{"compound": "orthorhombic CoNiSi₄", "space_group": "Pmmn, orthorhombic", "system": "+1.5% biaxial strain parallel to (100)", "method": "MACE-MPA-0 (machine-learned potential)", "V/N [Å³/atom]": 13.4}
{"compound": "trigonal In₂Te₃", "space_group": "P3m1, trigonal", "method": "rVV10", "formation energy per atom [eV/atom]": -0.07, "expt.": "In2Te3 (β, F-43m): formation enthalpy = -199 kJ/mol"}
{"compound": "monoclinic Hf₃PtS₄Te₄", "space_group": "P2/m, monoclinic", "system": "biaxially strained by +3% in the (100) plane, cell otherwise fixed", "method": "r²SCAN+D3(BJ)", "average DOS within approximately ±0.4 eV of the Fermi level [states/eV per atom]": 0.227, "total energy per atom referenced to zero strain [meV atom⁻¹]": 16.41, "half-trace of the in-plane stress tensor (compression negative) [GPa]": 3.175}
{"compound": "tetragonal BaZnAsF", "space_group": "P4/nmm, tetragonal", "method": "HSE06 hybrid DFT", "theoretical minimum direct energy gap [eV]": 1.073}
{"compound": "tetragonal MnN", "space_group": "I4/mmm, tetragonal", "system": "-1% biaxial strain parallel to (001)", "method": "PBEsol+SOC", "average DOS within approximately ±0.4 eV of the Fermi level [states/eV per atom]": 0.578, "highest spin magnetic moment among all atomic sites [Bohr magnetons]": 2.852, "maximum absolute local orbital moment [Bohr magnetons]": 0.004, "expt.": "unstrained MnN (theta-MnN, tetragonally distorted NaCl type, I4/mmm): ordered moment = 3.3 μB (for Mn, 300 K, neutron powder diffraction)"}
{"compound": "monoclinic Zr₂PtCo", "space_group": "P2₁/m, monoclinic", "method": "DFT (PBEsol)", "formation energy per atom [eV/atom]": -0.72}
{"compound": "V₂GaC MAX phase", "method": "DFT (PBEsol)", "average DOS within approximately ±0.2 eV of the Fermi level [states/eV per atom]": 0.564, "Voigt–Reuss–Hill shear modulus [GPa]": 134.8, "Hill-averaged Young's modulus [GPa]": 327.1, "elastic constant C11 [GPa]": 358.2, "elastic constant C12 [GPa]": 81.32, "elastic constant C13 [GPa]": 126.7}
{"compound": "tetragonal Ba₂Cd₂AsSbF₂", "space_group": "P4mm, tetragonal", "system": "lattice parameters set to Ba₂Zn₂AsSbF₂ values", "method": "DFT (PBEsol)", "elastic constant C33 [GPa]": 74.30, "elastic constant C44 [GPa]": 39.49, "Poisson's ratio (Voigt–Reuss–Hill average)": 0.290, "longitudinal sound speed in the polycrystalline material [km s⁻¹]": 4.032, "polycrystalline transverse sound velocity [km s⁻¹]": 2.193, "elastic-constant Debye temperature TD [K]": 260.0}
{"compound": "orthorhombic Ga₄N₂PSb", "space_group": "Amm2, orthorhombic", "method": "LAK", "average DOS within approximately ±0.2 eV of the Fermi level [states/eV per atom]": 0.127}
{"compound": "triclinic C₁₄H₁₄Cl₂N₂OZn", "space_group": "P1̄, triclinic", "system": "3 GPa", "method": "r2SCAN meta-GGA", "remark": "doubtful", "electron band mass [m₀]": 5.77}
{"compound": "LaYP2", "space_group": "R-3m", "method": "MACE-MPA-0 (machine-learned potential)", "min. optical phonon freq. at Γ (imag. as negative) [1/cm]": 108.8}
{"compound": "orthorhombic RbLi₂BrCl₂", "space_group": "Immm, orthorhombic", "method": "DFT (PBEsol)", "Voigt–Reuss–Hill shear modulus [GPa]": 11.41, "Hill-averaged Young's modulus [GPa]": 29.34, "Poisson's ratio (Voigt–Reuss–Hill average)": 0.286, "longitudinal sound speed in the polycrystalline material [km s⁻¹]": 3.620, "polycrystalline transverse sound velocity [km s⁻¹]": 1.981}